Formula  Space group  System  measured  Method  Remark  Result
In2SiO5  Cmcm  -  -  hybrid DFT (HSE06)  -  theoretical Eg (direct) 3.726 eV; directional harmonic mean hole mass ⟨1/mh*⟩⁻¹ 1.570 m₀
YScIn2N4  Cm  -  -  vdW-DF2  -  theoretical Eg (direct) 1.211 eV
Hg2Mn2S3Te  Pm  -  -  hybrid DFT (HSE06)  -  theoretical Eg (direct) 0.731 eV; largest single-site spin moment (m_max) 4.446 Bohr magnetons
LiAgAl2Se3Te  P1  -  -  hybrid DFT (HSE06)  -  theoretical Eg (direct) 2.948 eV
cubic strontium titanate  Pm-3m  +1.12% shear deformation between [110] and [001]  unstrained SrTiO3 (cubic perovskite, Pm-3m): smallest direct gap = 3.77 eV (single crystal, 300 K, spectroscopic ellipsometry)  SCAN+rVV10  -  theoretical Eg (direct) 2.623 eV
calcium oxide  -  uniaxial [110] strain of -0.8%  unstrained CaO (NaCl structure, Fm-3m): smallest direct gap = 6.88 eV (2 K, at X)  DFT (r2SCAN)  -  theoretical Eg (direct) 4.550 eV
stibnite (antimony trisulfide)  -  -  smallest direct gap = 1.72 eV (single crystal, optical absorption)  DSH  -  theoretical Eg (direct) 1.850 eV
IrAsS  P213  on the lattice of IrSbS  -  PBE0  -  theoretical Eg (direct) 3.336 eV
CsHS  P21/m  on the lattice of RbHS  -  DFT (r2SCAN)  -  theoretical Eg (direct) 3.650 eV
Ga3AlP2Sb2  Cmm2  uniaxial [001] strain of +3%  -  GW (G0W0@HSE06)  -  theoretical Eg (direct) 1.037 eV
CdPbSSe  P3m1  -  -  r2SCAN+rVV10  -  theoretical Eg (direct) 1.423 eV
AgHg2GaS4  I-42m  biaxially strained by +1% in the (001) plane  -  HISS+SOC  -  theoretical Eg (direct) 1.701 eV; energy relative to the unstrained structure 0.890 meV atom⁻¹; mean in-plane normal stress in the tension-positive convention 0.599 GPa
ordered Mg0.5Zn0.5Se  R-3m  -  -  r2SCANh  -  theoretical Eg (direct) 1.762 eV
ferroelectric lithium niobate  -  +3.6% shear deformation between [0001] and [1-100]  unstrained LiNbO3 (R3c): smallest direct gap = 4.3 eV (single crystal, 298 K, direct transition)  rSCAN  -  theoretical Eg (direct) 3.912 eV
MgAgCl3  P-31m  -  -  hybrid DFT (HSE06)  -  theoretical Eg (direct) 4.700 eV
Na2Pb2S3  C2/m  uniaxial strain ∥ [001]: +1.5%, transverse dimensions constant  -  hybrid DFT (HSE06)  -  theoretical Eg (direct) 2.139 eV
SrAl2TiO6  R-3  -  -  hybrid DFT (HSE06)  -  theoretical Eg (direct) 5.176 eV; directional harmonic mean hole mass ⟨1/mh*⟩⁻¹ 1.007 m₀
MgZn3S2Se2  R3m  -  -  evGW0@r2SCAN  -  theoretical Eg (direct) 3.097 eV
GaAlBP3  P3m1  +1.5% biaxial strain in (0001), no Poisson relaxation  -  evGW0@r2SCAN  -  theoretical Eg (direct) 1.977 eV
silver aluminum selenide  P3m1  uniaxial strain ∥ [1-100]: +1.5%, transverse dimensions constant  unstrained AgAlSe2 (I-42d): band gap = 2.55 eV  DD-RSH-CAM  -  theoretical Eg (direct) 1.992 eV
Ga2Al2As3Sb  C2  -  -  hybrid DFT (HSE06)  -  theoretical Eg (direct) 1.522 eV
ordered AgTe0.25S1.75  P1  biaxially strained by +3.6% in the (001) plane  -  DD-RSH-CAM  -  theoretical Eg (direct) 2.741 eV
CsSnCl2Br  Cm  -  CsSnCl2Br (alloy, Pm-3m): band gap = 2.42 eV (diffuse reflectance)  hybrid DFT (HSE06)  -  theoretical Eg (direct) 2.486 eV; directional harmonic mean hole mass ⟨1/mh*⟩⁻¹ 0.321 m₀; polycrystalline shear modulus in the Voigt-Reuss-Hill approximation 3.02 GPa; VRH-averaged elastic modulus E 7.68 GPa; Hill-averaged Poisson ratio 0.272; longitudinal sound speed in the polycrystalline material 1.688 km s⁻¹
Ba5Sb2OTe  P4/mmm  keeping the Ba5Sb2OSe lattice  -  hybrid DFT (HSE06)  -  theoretical Eg (direct) 1.049 eV
Mg2Zn3SSe4  R3m  +1.6% biaxial strain in the (10-10) plane  -  LDA+U  -  theoretical Eg (direct) 1.380 eV
CdBe4S2Se3  Imm2  -  -  PBE0-1/3  -  theoretical Eg (direct) 4.427 eV
Al4P2AsSb  Amm2  +1.5% biaxial strain in (001), no Poisson relaxation  -  DFT (LDA)  -  theoretical Eg (direct) 0.609 eV
HfTiGe2O8  I-4  at a pressure of 8 GPa  -  DFT-PBEsol  -  theoretical Eg (direct) 2.764 eV
SnHg2ZnTe4  P-4m2  -  -  MS-B86bl  doubtful: the gap is so narrow that the bands may be crossed or inverted  theoretical Eg (direct) 0.422 eV
zirconium molybdate  C2/m  +3.38% shear deformation between [100] and [010]  -  HSE06+D3(BJ)  -  theoretical Eg (direct) 4.746 eV; energy relative to the unstrained structure 2.282 meV atom⁻¹; stress in shear 1.421 GPa
SrCu2O4  I41/a  -  -  hybrid DFT (HSE06)  -  theoretical Eg (direct) 2.318 eV
ordered Cd0.8Zn0.2S  I-4m2  -  -  DFT (LDA)  -  theoretical Eg (direct) 1.291 eV